Within LDA, Sc3Ir2Cd3 [P-62m] is found to have a volume per atom of 18 Å3/atom. C₂N₂Te [No. 64] was studied in r²SCAN+D3(BJ), where its volume per atom equals 22 Å3/atom. Rb₂SnCl₄I₂ [No. 139] was studied in PBEsol, where its volume per atom equals 34 Å3/atom. Sn2PtS6 [C2/m] (-0.5% biaxial strain in the (001) plane) was studied in HSE06+D3, where its volume per atom equals 22 Å3/atom. Bi₈Te₃ [No. 166] was studied in SCAN+rVV10, where its volume per atom equals 34 Å3/atom. Within SevenNet-0 (machine-learned potential), TiAlO3 [Pnma] (-3% uniaxial strain along [010]) is found to have a volume per atom of 9 Å3/atom. Within PET-MAD-S 1.6 (machine-learned potential), ZnGa₂Po₄ [No. 42] is found to have a volume per atom of 33 Å3/atom. Within HSEsol, Y₃Pd₂In₃ [No. 189] is found to have a volume per atom of 23 Å3/atom. thortveitite-type Mn₂As₂O₇ (spin-unpolarized) was studied in PBEsol, where its volume per atom equals 13 Å3/atom. Measurements on Mn2As2O7 (C2/m) find a volume of 12.57 Å³/atom (295 K, diffraction). Within r²SCAN, YScN₂ [No. 5] (+2% isotropic strain within the (010) plane) is found to have a volume per atom of 14 Å3/atom. Ti5Mo3 [P4/mmm] (-1.5% uniaxial strain along [001]) was studied in PBEsol, where its volume per atom equals 16 Å3/atom. UCo₂Ni₂Sn [No. 44] was studied in PET-OMat-S (machine-learned potential), where its volume per atom equals 14 Å3/atom. Na₂Hg₂CaBi₂ [No. 166] (+1% isotropic strain within the (0001) plane) was studied in MACE-MPA-0 (machine-learned potential), where its volume per atom equals 32 Å3/atom. SnS [No. 221] was studied in rSCAN, where its volume per atom equals 22 Å3/atom. Measurements on SnS (Pnma) find a volume of 24.31 Å³/atom (diffraction). W3Pb [Pm-3n] (+1.5% biaxial strain in the (111) plane) was studied in LDA, where its volume per atom equals 17 Å3/atom. Within LDA, RbAgSiCl₆ [No. 149] is found to have a volume per atom of 27 Å3/atom. ScZr₂Ag₃Al₃ [No. 38] was studied in PBEsol+SOC, where its volume per atom equals 18 Å3/atom. NaBaHgSb [No. 216] was studied in LDA, where its volume per atom equals 30 Å3/atom. Within PET-MAD-S 1.6 (machine-learned potential), TaW₄MoC₆ [No. 156] is found to have a volume per atom of 13 Å3/atom. Cr₂GaN [No. 160] (alternating spin-up and spin-down (112̄0) planes) was studied in PBEsol, where its volume per atom equals 11 Å3/atom. Within PET-MAD-S 1.6 (machine-learned potential), CdSiN₂ [No. 122] (+2.4% isotropic strain within the (001) plane) is found to have a volume per atom of 12 Å3/atom. Mn₂S₃ [No. 167] (at a pressure of 6 GPa) was studied in PBEsol, where its volume per atom equals 14 Å3/atom. Within r²SCAN, NiCo₅Ge₃ [No. 193] (at a pressure of 4 GPa) (remark: doubtful) is found to have a volume per atom of 11 Å3/atom. Within r²SCAN, La₄IrSeS₂ [No. 10] (+2.4% [001] uniaxial strain) is found to have a volume per atom of 27 Å3/atom.